According to r²SCAN, CuCo2W [#156] has a net moment of 0.8 μB per atom.
At the PBEsol level, SmSbTe [#129] (shear strain of +1.5% between the [110] and [001] directions) shows a net moment of 1.8 μB per atom.
At the RPBE level, Ni6FeMn [#65] shows a net moment of 1.2 μB per atom.
When unstrained MnCo2Si (L2_1 full Heusler, Fm-3m) is measured, the saturation moment per atom is 1.268 μB (4 K, neutron diffraction). According to PBEsol, Heusler MnCo2Si [#225] (shear strain of +2.25% between the [110] and [001] directions) has a net moment of 1.2 μB per atom.
At the PBEsol level, RuSnSe4 [#65] (at the lattice parameters of PbRuSe4) shows a net moment of 0.0 μB per atom.
At the PBE+U level, NaLiVF6 [P1] shows a net moment of 0.1 μB per atom.
At the LDA level, Cu2HfVO4 [P4/mmm] shows a net moment of 0.3 μB per atom.
According to PBE, TiCsSSe [#25] has a net moment of 0.2 μB per atom.
At the PBEsol level, CoMnLi2As2 [#115] (biaxially strained by +2.4% in the (001) plane) (remark: doubtful) shows a net moment of 0.2 μB per atom.
According to PBE, CrPtTe4 [P-3m1] has a net moment of 0.5 μB per atom.
At the PBE level, FePd2AgO4 [#12] (biaxially strained by -3% in the (001) plane) shows a net moment of 0.3 μB per atom.
According to PBEsol, Pt3Co3Fe2 [#115] (shear strain of +3% between the [001] and [100] directions) has a net moment of 1.5 μB per atom.